Boltzmann equation in r²SCAN+U predicts that monoclinic Mo2Fe2MgO8Cl2 (#12) has a share of the lattice thermal conductivity that is tunnelling between modes at 300 K by the Boltzmann equation in r2SCAN+U of 20.00 % and a mean width of the phonons, as a share of their frequency, at 300 K by the Boltzmann equation in r2SCAN+U of 4.70 %.

Boltzmann equation in r²SCAN+U gives rhombohedral LiCrC2O6 (#148) a share of the lattice thermal conductivity that is tunnelling between modes at 300 K by the Boltzmann equation in r2SCAN+U of 2.90 % and a mean width of the phonons, as a share of their frequency, at 300 K by the Boltzmann equation in r2SCAN+U of 2.30 %.

Boltzmann equation in r²SCAN+U predicts that rutile iron difluoride has a share of the lattice thermal conductivity that is tunnelling between modes at 300 K by the Boltzmann equation in r2SCAN+U of 3.08 % and a mean width of the phonons, as a share of their frequency, at 300 K by the Boltzmann equation in r2SCAN+U of 2.57 %.

Boltzmann equation in r²SCAN+U predicts that LiVF3 (R3c) has a share of the lattice thermal conductivity that is tunnelling between modes at 300 K by the Boltzmann equation in r2SCAN+U of 17.71 % and a mean width of the phonons, as a share of their frequency, at 300 K by the Boltzmann equation in r2SCAN+U of 4.04 %.

Boltzmann equation in r²SCAN+U gives rhombohedral nickel(II) stannate (#148) a share of the lattice thermal conductivity that is tunnelling between modes at 300 K by the Boltzmann equation in r2SCAN+U of 2.00 % and a mean width of the phonons, as a share of their frequency, in r2SCAN+U at 300 K of 1.4 %.

Boltzmann equation in r²SCAN+U gives rutile MnF2 (P42/mnm) a share of the lattice thermal conductivity that is tunnelling between modes at 300 K by the Boltzmann equation in r2SCAN+U of 4.96 % and a mean width of the phonons, as a share of their frequency, in r2SCAN+U at 300 K of 3.3 %.

Boltzmann equation in r²SCAN+U gives monoclinic copper monoxide a share of the lattice thermal conductivity that is tunnelling between modes at 300 K by the Boltzmann equation in r2SCAN+U of 0.39 % and a mean width of the phonons, as a share of their frequency, in r2SCAN+U at 300 K of 0.9 %.

Boltzmann equation in r²SCAN+U predicts that triclinic nickel(II) metavanadate has a share of the lattice thermal conductivity that is tunnelling between modes at 300 K by the Boltzmann equation in r2SCAN+U of 9.00 % and a mean width of the phonons, as a share of their frequency, at 300 K by the Boltzmann equation in r2SCAN+U of 1.70 %.

Boltzmann equation in r²SCAN+U gives cubic Mo2MgO4 (#227) a share of the lattice thermal conductivity that is tunnelling between modes at 300 K by the Boltzmann equation in r2SCAN+U of 2.00 % and a mean width of the phonons, as a share of their frequency, at 300 K by the Boltzmann equation in r2SCAN+U of 0.50 %.

Boltzmann equation in r²SCAN+U predicts that sanmartinite (zinc tungsten oxide) has a share of the lattice thermal conductivity that is tunnelling between modes at 300 K by the Boltzmann equation in r2SCAN+U of 8.15 %, a ratio of the best direction's lattice thermal conductivity to the worst's at 300 K by the Boltzmann equation in r2SCAN+U of 2.43, a lattice thermal conductivity in its worst direction at 300 K by the Boltzmann equation in r2SCAN+U of 2.72 W/(m K), a mean width of the phonons, as a share of their frequency, at 300 K by the Boltzmann equation in r2SCAN+U of 2.44 % and a mean lattice thermal conductivity at 300 K by the Boltzmann equation in r2SCAN+U of 4.54 W/(m K). In experiments on it, the thermal conductivity is 4.54 W/(m K) (along c, 300 K, steady-state longitudinal heat flow).

Boltzmann equation in r²SCAN+U gives triclinic copper divanadate (#2) a share of the lattice thermal conductivity that is tunnelling between modes at 300 K by the Boltzmann equation in r2SCAN+U of 21.08 % and a mean width of the phonons, as a share of their frequency, at 300 K by the Boltzmann equation in r2SCAN+U of 3.36 %.

Boltzmann equation in r²SCAN+U gives monoclinic Mo2La5O12 (#5) a share of the lattice thermal conductivity that is tunnelling between modes at 300 K by the Boltzmann equation in r2SCAN+U of 10.53 % and a mean width of the phonons, as a share of their frequency, in r2SCAN+U at 300 K of 2.8 %.

Boltzmann equation in r²SCAN+U gives triclinic aluminium orthovanadate (#2) a share of the lattice thermal conductivity that is tunnelling between modes at 300 K by the Boltzmann equation in r2SCAN+U of 8.16 %, a ratio of the best direction's lattice thermal conductivity to the worst's at 300 K by the Boltzmann equation in r2SCAN+U of 1.36, a lattice thermal conductivity in r2SCAN+U at 300 K in the worst direction of 6.67 W/(m K), a mean width of the phonons, as a share of their frequency, at 300 K by the Boltzmann equation in r2SCAN+U of 1.32 % and a mean lattice thermal conductivity at 300 K by the Boltzmann equation in r2SCAN+U of 7.97 W/(m K).

Boltzmann equation in r²SCAN+U predicts that tetragonal WZrO4 (#141) has a share of the lattice thermal conductivity that is tunnelling between modes at 300 K by the Boltzmann equation in r2SCAN+U of 8.00 % and a mean width of the phonons, as a share of their frequency, at 300 K by the Boltzmann equation in r2SCAN+U of 2.40 %.

Boltzmann equation in r²SCAN+U gives monoclinic Ni3Zn2O8 (#12) a share of the lattice thermal conductivity that is tunnelling between modes at 300 K by the Boltzmann equation in r2SCAN+U of 1.75 %, a ratio of the best direction's lattice thermal conductivity to the worst's at 300 K by the Boltzmann equation in r2SCAN+U of 1.75, a lattice thermal conductivity in its worst direction at 300 K by the Boltzmann equation in r2SCAN+U of 12.72 W/(m K), a mean width of the phonons, as a share of their frequency, in r2SCAN+U at 300 K of 1.1 % and a mean lattice thermal conductivity in r2SCAN+U at 300 K of 17.47 W/(m K).

Boltzmann equation in r²SCAN+U gives rhombohedral Ni4MgO8 (#166) a share of the lattice thermal conductivity that is tunnelling between modes at 300 K by the Boltzmann equation in r2SCAN+U of 1.08 % and a mean width of the phonons, as a share of their frequency, at 300 K by the Boltzmann equation in r2SCAN+U of 0.64 %.

Boltzmann equation in r²SCAN+U gives monoclinic CoZn2TeO6 (#15) a share of the lattice thermal conductivity that is tunnelling between modes at 300 K by the Boltzmann equation in r2SCAN+U of 3.03 % and a mean width of the phonons, as a share of their frequency, at 300 K by the Boltzmann equation in r2SCAN+U of 1.73 %.

Boltzmann equation in r²SCAN+U gives triclinic SrMgFeP2O8 (#2) a share of the lattice thermal conductivity that is tunnelling between modes at 300 K by the Boltzmann equation in r2SCAN+U of 38.38 % and a mean width of the phonons, as a share of their frequency, at 300 K by the Boltzmann equation in r2SCAN+U of 5.99 %.

Boltzmann equation in r²SCAN+U gives orthorhombic VLi2F4 (#74) a share of the lattice thermal conductivity that is tunnelling between modes at 300 K by the Boltzmann equation in r2SCAN+U of 10.14 % and a mean width of the phonons, as a share of their frequency, at 300 K by the Boltzmann equation in r2SCAN+U of 4.56 %.

Boltzmann equation in r²SCAN+U predicts that BaFe(SO4)2 (P-1) has a share of the lattice thermal conductivity that is tunnelling between modes at 300 K by the Boltzmann equation in r2SCAN+U of 18.82 % and a mean width of the phonons, as a share of their frequency, in r2SCAN+U at 300 K of 4.1 %.

Boltzmann equation in r²SCAN+U predicts that trigonal CrGdTeO6 (#163) has a share of the lattice thermal conductivity that is tunnelling between modes at 300 K by the Boltzmann equation in r2SCAN+U of 2.97 % and a mean width of the phonons, as a share of their frequency, at 300 K by the Boltzmann equation in r2SCAN+U of 0.80 %.

Boltzmann equation in r²SCAN+U predicts that fingerite (V6Cu11O26) has a share of the lattice thermal conductivity that is tunnelling between modes at 300 K by the Boltzmann equation in r2SCAN+U of 33.00 % and a mean width of the phonons, as a share of their frequency, in r2SCAN+U at 300 K of 3.9 %.

Boltzmann equation in r²SCAN+U gives NbV3O8 (Cm) a share of the lattice thermal conductivity that is tunnelling between modes at 300 K by the Boltzmann equation in r2SCAN+U of 6.00 % and a mean width of the phonons, as a share of their frequency, at 300 K by the Boltzmann equation in r2SCAN+U of 2.10 %.

Boltzmann equation in r²SCAN+U predicts that Li5Ni2(PO4)3 (P-1) has a share of the lattice thermal conductivity that is tunnelling between modes at 300 K by the Boltzmann equation in r2SCAN+U of 42.71 % and a mean width of the phonons, as a share of their frequency, at 300 K by the Boltzmann equation in r2SCAN+U of 5.33 %.

Boltzmann equation in r²SCAN+U predicts that orthorhombic RaCuPO4F (#19) has a share of the lattice thermal conductivity that is tunnelling between modes at 300 K by the Boltzmann equation in r2SCAN+U of 16.00 % and a mean width of the phonons, as a share of their frequency, in r2SCAN+U at 300 K of 3.1 %.

Boltzmann equation in r²SCAN+U gives trigonal V2Mg4O9 (#165) a share of the lattice thermal conductivity that is tunnelling between modes at 300 K by the Boltzmann equation in r2SCAN+U of 16.53 %, a ratio of the best direction's lattice thermal conductivity to the worst's at 300 K by the Boltzmann equation in r2SCAN+U of 1.10, a lattice thermal conductivity in its worst direction at 300 K by the Boltzmann equation in r2SCAN+U of 5.15 W/(m K), a mean width of the phonons, as a share of their frequency, at 300 K by the Boltzmann equation in r2SCAN+U of 2.60 % and a mean lattice thermal conductivity in r2SCAN+U at 300 K of 5.30 W/(m K).

Boltzmann equation in r²SCAN+U gives tetragonal cobalt manganite (#141) a share of the lattice thermal conductivity that is tunnelling between modes at 300 K by the Boltzmann equation in r2SCAN+U of 2.48 % and a mean width of the phonons, as a share of their frequency, at 300 K by the Boltzmann equation in r2SCAN+U of 1.28 %.

Boltzmann equation in r²SCAN+U gives CrVO4-type vanadium(III) orthophosphate (#63) a share of the lattice thermal conductivity that is tunnelling between modes at 300 K by the Boltzmann equation in r2SCAN+U of 1.26 % and a mean width of the phonons, as a share of their frequency, at 300 K by the Boltzmann equation in r2SCAN+U of 0.88 %.

Boltzmann equation in r²SCAN+U gives cubic InCo4O8 (#216) a share of the lattice thermal conductivity that is tunnelling between modes at 300 K by the Boltzmann equation in r2SCAN+U of 1.07 % and a mean width of the phonons, as a share of their frequency, at 300 K by the Boltzmann equation in r2SCAN+U of 0.67 %.

Boltzmann equation in r²SCAN+U predicts that monoclinic CrGaAg2O4 (#10) has a share of the lattice thermal conductivity that is tunnelling between modes at 300 K by the Boltzmann equation in r2SCAN+U of 1.00 % and a mean width of the phonons, as a share of their frequency, in r2SCAN+U at 300 K of 1.0 %.

Boltzmann equation in r²SCAN+U predicts that BaSr2Y2Cu2PtO10 (Cm) has a share of the lattice thermal conductivity that is tunnelling between modes at 300 K by the Boltzmann equation in r2SCAN+U of 21.32 % and a mean width of the phonons, as a share of their frequency, at 300 K by the Boltzmann equation in r2SCAN+U of 3.47 %.

Boltzmann equation in r²SCAN+U gives MgNi2O4 (I41/amd) a share of the lattice thermal conductivity that is tunnelling between modes at 300 K by the Boltzmann equation in r2SCAN+U of 2.30 % and a mean width of the phonons, as a share of their frequency, at 300 K by the Boltzmann equation in r2SCAN+U of 0.89 %.